Calculated properties

Task: estimate the r2SCAN result for rhombohedral barium titanium oxide [No. 160] (under 10 GPa).
Answer: volume 12.2 Å³/atom
Experimentally, BaTiO3 (R3m) at ambient pressure has a volume of 12.84 Å³/atom (diffraction).

Task: estimate the r2SCAN result for the calcium magnesium vanadium oxide CaMg₂VO₄ [No. 65] (remark: not the ground state).
Answer: volume 10.7 Å³/atom

Q: What does ωB97X give for HgZnSSe [No. 156] (+3% equibiaxial strain in (0001))?
A: The calculated smallest direct gap is 5.008 eV.

Q: What does r2SCAN give for Bi3SbO2Se4 [Cm]?
A: The formation energy is -0.66 eV/atom.